## PbFCl-type barium hydride chloride(100) surface, 4.3 Å film
PBE results
computed E$_{g}$^dir: 4.026 eV

## BiSbTe3 (space group R3m), sheet, 1 layer
LDA results
computed E$_{g}$^dir: 1.003 eV

## BN (space group P-6m2), sheet, 2 layers
r2SCAN+rVV10 results
computed E$_{g}$^dir: 5.237 eV
lab value: BN (hexagonal (h-BN), P63/mmc): smallest direct gap 6.4 eV (film, 300 K, photocurrent spectroscopy)

## ordered Ga$_{0.5}$Al$_{0.5}$N(11-20) surface (space group P3m1, trigonal), 7.9 Å film
HSE06@PBE results
computed E$_{g}$^dir: 3.288 eV

## wurtzite aluminum antimonide(11-20) surface (space group P6$_{3}$mc, hexagonal), 13.0 Å film
PBEsol+D3(BJ) results
computed E$_{g}$^dir: 1.229 eV
lab value: bulk AlSb (F-43m): smallest direct gap 2.3 eV

## ZrHf$_{2}$S$_{6}$ (space group C2/m, monoclinic)
HSE06@PBE results
computed E$_{g}$^dir: 1.854 eV

## cuprite dicopper oxide(111) surface, 9.8 Å film
WC results
computed E$_{g}$^dir: 0.558 eV
lab value: bulk Cu2O (Pn-3m): band gap 2.2 eV (direct)

## Al$_{2}$BN$_{3}$(100) surface (space group Cmc2$_{1}$, orthorhombic), 13.4 Å film
PBE results
computed E$_{g}$^dir: 2.871 eV

## R8 silicon(10-11) surface (space group R-3, rhombohedral), 19.6 Å film, hydrogen-capped
HSEsol results
computed E$_{g}$^dir: 0.865 eV
lab value: bulk Si (Fd-3m): smallest direct gap 3.3 eV (298 K)

## ordered Mg$_{0.25}$Cd$_{0.25}$Zn$_{0.5}$O(010) surface (space group Cm, monoclinic), 6.8 Å film
PBE results
computed E$_{g}$^dir: 1.470 eV

## ordered Mg$_{0.5}$Zn$_{0.5}$O (space group P4/mmm, tetragonal)
r²SCAN results
computed E$_{g}$^dir: 3.699 eV
lab value: Mg0.5Zn0.5O (alloy, P63mc): band gap 4.5 eV (film)

## ordered Cd$_{0.5}$Zn$_{0.5}$PS$_{3}$ (space group C2, monoclinic), free-standing 2D crystal, 1 layer
LDA results
computed E$_{g}$^dir: 2.400 eV